Calculated properties

At the rev-vdW-DF2 level, the (100) surface of Hf5ZrN6 (C2/m) (13.5 Å film) (remark: doubtful) shows a density of electronic states g(E) within roughly 0.2 eV on either side of the Fermi level of 0.314 states/eV per atom.
According to mBJ, Lu$_{2}$NbO$_{8}$Ta (P2) (remark: doubtful) has an electron effective mass of 3.48 m0.
At the GGA-PBE level, a CoNiPt(100) slab (Imm2) (film 6.6 angstroms in thickness) shows a workfunction of 4.60 eV.
According to r²SCAN, the neutral Hf self-interstitial (Hf$_\text{i}$) in epsilon-hafnium dihydride (24-atom simulation cell) has a maximum atomic displacement in the host lattice of 1.062 Å.
According to GGA-PBEsol, Au4Pb2P3Sb (Cm) has a density of electronic states g(E) within roughly 0.4 eV on either side of the Fermi level of 0.340 states/eV per atom.
According to MACE-MPA-0 (machine-learned potential), InGaAl2P2N2 (Pm) has a volume of 16.2 A^3/atom.
According to GGA-PBE, a NaPSr(10$\bar{1}$0) slab (P$\bar{6}$2m) (film 13.3 angstroms in thickness) has a valence band maximum below the vacuum level of 2.69 eV.
According to GGA-PBE, a neutral Pt vacancy in ZrPtGe2 (Pmn21) (32-atom cell) has a density of electronic states g(E) within roughly 0.4 eV on either side of the Fermi level of 0.380 states/eV per atom.
At the GGA-PBEsol level, AlIn$_{4}$P$_{3}$Sb$_{2}$ (Cm) shows a unit cell dimension a of 22.33 Å, a b of 4.263 Å, a c of 6.002 Å, a mass per unit volume of 4.962 g/cc, a mean NN distance of 2.537 Å and an angle between the a and c axes of the conventional cell of 105.4 °.
According to HSE, a Hg$_{2}$MgSTe$_{2}$(100) slab (Imm2) (film 8.9 angstroms in thickness) has a valence band maximum below the vacuum level of 5.77 eV.
According to GGA-PBE, Sb substituting for Se in a sheet of GeSe (under -1% of biaxial strain in its plane, 1 in 16) (remark: doubtful) has a valence band maximum below the vacuum level of 5.01 eV.
At the r²SCAN level, an alpha-aluminum oxide(0001) slab (film 8.8 angstroms in thickness) shows an electron affinity (EA) of 1.40 eV. Experiment gives Al2O3 (phase not stated) an electron affinity of 1 eV.
At the GGA-PBEsol level, an AlBN$_{2}$(010) slab (Pmc2$_{1}$) (film 10.0 angstroms in thickness) shows a valence band maximum below the vacuum level of 5.28 eV.
At the r²SCAN+D3(BJ) level, 2H-SSeW (P6$_{3}$mc) shows a unit cell dimension a of 3.233 Å, a c of 12.71 Å, a mass per unit volume of 8.513 g/cc, a mean NN distance of 2.449 Å and an average layer spacing d$_{avg}$ of 6.356 Å.
According to LDA, hexagonal close-packed zirconium has a density of electronic states g(E) within roughly 0.4 eV on either side of the Fermi level of 1.228 states/eV per atom.
At the MACE-MPA-0 (machine-learned potential) level, CoPd2Ni3 (Amm2) shows a minimum optical phonon frequency ω$_{min}$ at the Γ point (imaginary modes negative) of 120.8 cm-1.
According to PBEsol+D3, SSeSn (P6$_{3}$mc) has a computed direct band gap of 0.877 eV.
At the LDA level, the (110) surface of ZrTi4N5 (I4/mmm) (8.5 Å film) shows a surface energy σ of 1.61 J m⁻².
According to GGA-PBEsol, a C$_{2}$TiZr(010) slab (Pmmn) (film 4.5 angstroms in thickness) has a surface energy σ of 1.84 J m⁻².
At the r²SCAN level, Pt$_{3}$S$_{6}$Zn (Cmmm) (remark: doubtful: it includes the strain energy of another functional's geometry) shows an enthalpy of formation of -0.43 eV atom⁻¹.
At the GGA-PBEsol level, the neutral Si self-interstitial (Si$_\text{i}$) in C$_{2}$SiW (P6$_{3}$mc) (pure-element reservoirs, 32-atom supercell) shows an E$_{form}$ of 1.10 eV.
At the LDA level, an Al substitutional on Cd (Al$_\text{Cd}$) (next to 1 S and 3 Se) in CdSSeZn (P3m1) (substituted fraction x = 1/8) shows a computed widest band gap in the vicinity of the Fermi level of 0.734 eV and a computed gap between the highest occupied and lowest unoccupied levels of 0.000 eV. In experiments on Cd0.5Zn0.5S0.5Se0.5 (wurtzite, P63mc), the band gap is 2.43 eV (film, 300 K, optical transmission).
According to r²SCAN, a monoclinic nickel diphosphide(001) slab (film 14.5 angstroms in thickness) has a computed energy band gap of 0.00 eV. In the lab, bulk NiP2 (monoclinic, C2/c) shows a band gap of 0.5 eV (polycrystal, thermal gap, extrapolated to 0 K, resistivity versus temperature).
According to PBE+D3(BJ), neutral antisite B on the As sublattice (B$_\text{As}$) in cristobalite-type boron arsenate (I$\bar{4}$) (30-atom simulation cell) has a net spin magnetisation per cell of 2 Bohr magnetons and a highest spin magnetic moment among all atomic sites of 0.281 Bohr magnetons.